Calculated properties

DFT (r2SCAN) predicts that Au2CuAlTe4 (P1) has a mean atomic volume of 28.6 Å³/atom.
r2SCAN+rVV10 gives tetragonal Ta4Os2NiPdSn4 (I-4) a mean atomic volume of 19.2 Å³/atom.
When unstrained CaSc2O4 (Pnma) is measured, the volume is 12.20 Å³/atom (diffraction). PET-OMAD-S (machine-learned potential) gives orthorhombic calcium scandium oxide (Pnma) (+1.5% [010] uniaxial strain) a mean atomic volume of 11.6 Å³/atom.
PET-OMat-S+D3(BJ) (machine-learned potential) gives monoclinic Ca4Sn2S3O5 (Pm) (+0.5% equibiaxial strain in (001)) a mean atomic volume of 17.5 Å³/atom.
SevenNet-0 (machine-learned potential) gives monoclinic intermetallic Co2Pd5Ni5 (C2/m) a mean atomic volume of 13.0 Å³/atom.
DFT-PBEsol predicts that tetragonal TaOF2 (P4/mmm) has a mean atomic volume of 15.9 Å³/atom.
MACE-MPA-0 (machine-learned potential) gives monoclinic cesium potassium silver oxide (Cs2KAg3O6) (C2/m) a mean atomic volume of 20.5 Å³/atom.
Measurements on CdO (Fm-3m) at ambient pressure find a volume of 12.95 Å³/atom (diffraction). DFT (r2SCAN) predicts that hexagonal cadmium monoxide (P6_3mc) (at p = 8 GPa) has a mean atomic volume of 15.4 Å³/atom.
DFT (r2SCAN) gives tetragonal SrCu2GeSe4 (I-42m) a mean atomic volume of 23.6 Å³/atom.
Experimentally, B2O3 (P3121) has a volume of 9.05 Å³/atom (diffraction). PBEsol+D3(BJ) predicts that β-diboron trioxide has a mean atomic volume of 7.4 Å³/atom.
PET-OMat-S (machine-learned potential) predicts that cubic Mg2SiSe4 (Fd-3m) has a mean atomic volume of 22.7 Å³/atom.
PET-MAD-S 1.6 (machine-learned potential) predicts that tetragonal ordered BaIn2.5Al1.5 (P-4m2) (at p = 0.5 GPa) has a mean atomic volume of 27.2 Å³/atom.
DFT-PBEsol gives CrCu4 (I4/m) a mean atomic volume of 11.8 Å³/atom.
PET-OMAD-S (machine-learned potential) gives tetragonal intermetallic AuLi2 (I4_1/amd) a mean atomic volume of 15.1 Å³/atom.
vdW-DF-cx gives trigonal Hf3S5Te (P31m) a mean atomic volume of 23.7 Å³/atom.
MACE-MPA-0 (machine-learned potential) predicts that orthorhombic TiNiPt2AlGa (Amm2) has a mean atomic volume of 14.4 Å³/atom.
r2SCAN+rVV10 gives orthorhombic intermetallic Co5Al6 (Immm) a mean atomic volume of 12.1 Å³/atom.
DFT (r2SCAN) gives orthorhombic Sc2MnTeO8 (Cmmm) (FM ordering) a mean atomic volume of 11.3 Å³/atom.
PET-OMAD-S (machine-learned potential) gives rhombohedral magnesium cadmium platinum silicide (MgCdPt3Si) (R3m) a mean atomic volume of 16.1 Å³/atom.
MACE-MPA-0 (machine-learned potential) predicts that monoclinic strontium cadmium oxide (SrCd4O5) (C2/m) has a mean atomic volume of 14.3 Å³/atom.
PET-MAD-S 1.6 (machine-learned potential) gives orthorhombic CdHg3S3Se (Amm2) a mean atomic volume of 26.8 Å³/atom.
rMS-RPBEl predicts that Hf4C3Se (Cmmm) has a mean atomic volume of 14.2 Å³/atom.
DFT-PBEsol predicts that SrLiP (P63/mmc) has a mean atomic volume of 21.6 Å³/atom.
TM predicts that tetragonal platinum palladium arsenide (PtPd5As) (P4/mmm) (+1.5% equibiaxial strain in (001)) has a mean atomic volume of 15.6 Å³/atom.